Bi₂PdBa₃ (Pnma)
functional: HSE06
calculated min. direct gap: 0.63 eV

AlCd₂CuTe₄ (Pmn2₁)
functional: HSE06
calculated min. direct gap: 1.85 eV
calculated band gap with SOC: 1.61 eV

MgRbCl₃ (P6₃/mmc)
functional: HSE06
calculated min. direct gap: 6.45 eV

LiGe2N3 (Cmc21)
functional: HSE06
calculated min. direct gap: 4.43 eV
calculated band gap with SOC: 4.43 eV
calculated density: 4.87 g/cm3
E_hull (compound itself excluded from the hull): -114 meV/atom
experimental value: band gap = 4.16 eV

Al₂Ag₂TeS₃ (C2)
functional: HSE06
calculated min. direct gap: 2.66 eV
calculated band gap with SOC: 2.55 eV

Sn₂TaNbP₆O₂₄ (R3)
functional: r2SCANh
calculated min. direct gap: 4.79 eV
calculated band gap with SOC: 4.74 eV
calculated density: 3.76 g/cm3
E_hull (compound itself excluded from the hull): -1 meV/atom

Sr2LuBiO6 (P21/c)
functional: HSE06
calculated min. direct gap: 3.90 eV
calculated band gap with SOC: 3.59 eV

Ca₅Ge₃O₁₁ (C2/m)
functional: HSE06
calculated min. direct gap: 5.19 eV
calculated band gap with SOC: 5.19 eV
calculated density: 3.76 g/cm3
E_hull (compound itself excluded from the hull): 17 meV/atom

ZrPbF₆ (Cmme)
functional: r2SCAN
calculated min. direct gap: 5.62 eV

SnCuEr₃S₇ (P6₃)
functional: HSE06
remark: 4f levels left out
calculated min. direct gap: 2.50 eV
calculated band gap with SOC: 2.49 eV

Hf₃Cu₂Tl₂Se₈ (C2/m)
functional: HSE06
calculated min. direct gap: 1.40 eV

ZrLi₂N₂ (P3̄m1)
functional: HSE06
calculated min. direct gap: 3.54 eV
calculated band gap with SOC: 2.75 eV